GGA-PBE predicts that CoCuAl (P3m1) has a volume of 12.4 Å³ per atom.
GGA-PBE predicts that tantalum tungsten carbide (Ta4WC5) (R-3m) (+0.75% (0001) biaxial strain) has a volume of 11.2 Å³ per atom.
PET-OMat-S+D3(BJ) (machine-learned potential) gives K2NiCl4 (P4/mmm) a volume of 27.8 Å³ per atom.
WC gives TaSiCSn (P3m1) (at 15 gigapascals) a volume of 15.2 Å³ per atom.
vdW-DF2 gives tin platinum selenide (SnPtSe4) (P2/m) a volume of 26.8 Å³ per atom.
PBE+U gives gadolinium iron cobalt boride (GdFeCo3B) (P6/mmm) a volume of 12.7 Å³ per atom.
GGA-PBEsol gives NiAs-type molybdenum mononitride (P6_3/mmc) a volume of 9.8 Å³ per atom. Experiment gives MoN (P63mc) a volume of 10.01 Å³/atom (diffraction).
GGA-PBEsol predicts that strontium hafnium titanium oxide (Sr2HfTiO6) (I4/m) has a volume of 12.6 Å³ per atom.
optB88-vdW gives the Ti-W-Al compound TiWAl6 (C2/m) a volume of 15.4 Å³ per atom.
GFN1-xTB (tight binding) predicts that gamma-cuprous iodide (F-43m) (-0.75% (111) biaxial strain) has a volume of 29.4 Å³ per atom. Experiment gives unstrained CuI (F-43m) a volume of 27.74 Å³/atom (diffraction).
PET-MAD-S 1.6 (machine-learned potential) predicts that lithium antimonide (LiSb) (P4/mmm) has a volume of 21.6 Å³ per atom.
GGA-PBE gives Hg2Cd2S3Se (P3m1) a volume of 27.5 Å³ per atom.
GGA-PBEsol gives the Mg-Nd compound MgNd (P4/mmm) (+2% (001) biaxial strain) a volume of 29.2 Å³ per atom. When unstrained MgNd (Pm-3m) is measured, the volume is 29.23 Å³/atom (diffraction).
PET-MAD-S 1.6 (machine-learned potential) gives Zn2AsBr (P3m1) (-3% (11-20) biaxial strain) a volume of 24.6 Å³ per atom.
MEAM (force field) gives the Fe-Co-Ni compound Fe4CoNi (Pm) a volume of 11.6 Å³ per atom.
GFN1-xTB (tight binding) gives zirconium platinum selenide (ZrPtSe4) (P2/m) (at 3 gigapascals) (remark: doubtful: it relaxed to a cell whose proportions differ from the given one's by over 8%) a volume of 20.3 Å³ per atom.